Task: estimate the DFT (PBE) result for Dy₂CoGe₂ (space group C2/m).
Answer: atomic volume 19.8 Å³/atom

Q: What does WC give for MgAg₂ (space group Cmcm) (at 8 gigapascals) (remark: doubtful: this method may have relaxed the cell to another structure than the given one)?
A: The atomic volume is 16.0 Å³/atom.

Task: estimate the DFT (PBE) result for 3R-copper indium oxide (remark: doubtful).
Answer: directionally averaged hole effective mass (harmonic mean) 3.173 m_0

Q: What does r2SCAN meta-GGA give for Ca2TiSnO6 (space group P4/mmm)?
A: The theoretical energy gap is 2.30 eV.

Q: What does rev-vdW-DF2 give for SnMoSe₄ (space group P2/m)?
A: The length of lattice vector a is 5.726 Å, the b is 3.561 Å, the lattice constant c is 6.918 Å, the theoretical density is 6.254 g cm⁻³, the ⟨d_NN⟩ is 2.580 Å and the lattice parameter β (conventional cell) is 92.97 deg.

Q: What does PBE+U give for KGd₃F₁₀ (space group Fm3̄m)?
A: The formation energy from the elements is -4.24 eV atom⁻¹.

Q: What does DFT-LDA give for CrIr₃ (space group Pm3̄m)?
A: The atomic volume is 13.2 Å³/atom.

Task: estimate the SevenNet-0 (machine-learned potential) result for Sr₃ZnHF₇ (space group Amm2).
Answer: atomic volume 15.7 Å³/atom

Q: What does PET-MAD-S 1.6 (machine-learned potential) give for fcc tin (+2.4% strain along [111], no Poisson relaxation)?
A: The elastic strain energy is 2.606 meV per atom and the axial stress under uniaxial loading (tensile positive) is 1.287 GPa.

Q: What does DFT-LDA give for hcp Zn (space group P63/mmc)?
A: The atomic volume is 13.4 Å³/atom.
Experiment gives it a volume of 15.21 Å³/atom (diffraction).

Task: estimate the rev-vdW-DF2 result for SnGe₃SSe₃ (space group Pm) (+3% uniaxial deformation along [001]).
Answer: distance from Se to its farthest first-shell neighbor 2.843 Å and average strain perpendicular to the loading direction -0.449 %

Q: What does DFT (PBEsol) give for ScTaO₄ (scandium tantalate) (space group P4̄m2) (remark: doubtful: it includes the strain energy of another functional's geometry)?
A: The formation energy from the elements is -3.16 eV atom⁻¹.

Q: What does DFT (PBEsol) give for a sheet of SnSSe (+1.2% uniaxial strain along a shortest lattice vector) (remark: doubtful)?
A: The electron affinity (EA) is 5.48 eV.

Task: estimate the DFT (PBE) result for Ga₅AlSb₆ (space group Cm).
Answer: atomic volume 30.5 Å³/atom

Q: What does GFN1-xTB (tight binding) give for WMo₃S₈ (space group P6̄m2) (+0.75% uniaxial deformation along [112̄0]) (remark: doubtful: it relaxed to a cell whose proportions differ from the given one's by over 8%)?
A: The directionally averaged hole effective mass (harmonic mean) is 0.853 m_0, the elastic strain energy is 0.452 meV per atom and the axial stress under uniaxial loading (tensile positive) is 1.098 GPa.

Q: What does SevenNet-0 (machine-learned potential) give for AlYO₃ (space group P3m1) (remark: without LO-TO splitting)?
A: The highest optical phonon frequency at Γ is 777 cm^-1.

Task: estimate the DFT (PBEsol) result for Pt3PdZn4 (space group Pmm2) (+1.5% biaxial strain in the (001) plane).
Answer: distance from Pd to its farthest first-shell neighbor 2.791 Å and out-of-plane strain normal to (001) -2.158 %

Task: estimate the rSCAN result for ScRuGe (space group P-62m).
Answer: atomic volume 16.1 Å³/atom

Task: estimate the PBE+D3(BJ) result for AlB₃N₄ (space group Imm2) (at 0.5 gigapascals).
Answer: distance from B to its farthest first-shell neighbor 1.568 Å and volumetric strain -1.690 %

Task: estimate the DFT (PBE) result for Hf₅Al₂C₃ (space group R3̄m).
Answer: atomic volume 15.9 Å³/atom

Q: What does HSE06@PBE give for Pb₂GaSbO₆ (space group P4/mmm)?
A: The theoretical E_g^dir is 1.718 eV.

Q: What does r2SCAN+rVV10 give for 4H-silicon carbide (initial symmetry P63mc)?
A: The theoretical energy gap is 2.58 eV.
When it is measured, the band gap is 3.26 eV (4H polytype).

Task: estimate the DFT (PBE) result for a sheet of WV2S6.
Answer: net magnetic moment μ 0.03 μB per atom

Q: What does DFT-LDA give for TiWRh₂ (space group P4/mmm)?
A: The average DOS within approximately ±0.2 eV of the Fermi level is 0.890 states/eV per atom and the average Fermi velocity is 3.897 10⁵ m/s.

Q: What does PET-OMat-S (machine-learned potential) give for Si₅GeP₈ (space group Pm) (remark: without LO-TO splitting)?
A: The highest optical phonon frequency at Γ is 532 cm^-1.

Q: What does PET-MAD-S 1.6 (machine-learned potential) give for CoNi₂Si₆ (space group P3̄m1) (+0.75% (0001) biaxial strain)?
A: The elastic strain energy is 1.467 meV per atom and the mean in-plane stress (negative in compression) is 2.378 GPa.

Q: What does revTPSS give for HfZrGe₂O₈ (space group I4̄) (+0.8% (001) biaxial strain) (remark: doubtful)?
A: The directionally averaged hole effective mass (harmonic mean) is 3.284 m_0.

Q: What does DFT-LDA give for Cs₂Ni₃P₂I₂ (space group Fmm2) (+0.5% (100) biaxial strain)?
A: The theoretical E_g^dir is 1.277 eV.

Task: estimate the DFT (PBE) result for Sb₂Ga₂P₃As (space group Pm).
Answer: formation energy from the elements -0.04 eV atom⁻¹

Task: estimate the PBE+D3(BJ) result for Se (space group R-3m) (at 1 GPa).
Answer: theoretical density 6.120 g cm⁻³, ⟨d_NN⟩ 2.777 Å and shortest Se nearest-neighbor distance 2.777 Å
When Se (phase not stated) at ambient pressure is measured, the density is 4.79 g/cm³ (one of several solid forms).

Q: What does DFT (PBE) give for Ta₂O₅ (tantala) (space group Pmmn) (+2% (100) biaxial strain)?
A: The theoretical energy gap is 2.56 eV.
As measured, unstrained Ta2O5 (phase not stated) has a band gap of 4.2 eV (300 K).

Task: estimate the DFT (PBEsol) result for GaP (gallium(III) phosphide) (space group R3̄m).
Answer: directionally averaged hole effective mass (harmonic mean) 0.210 m_0
In experiments on GaP (F-43m), the hole mass is 0.67 m_e (300 K).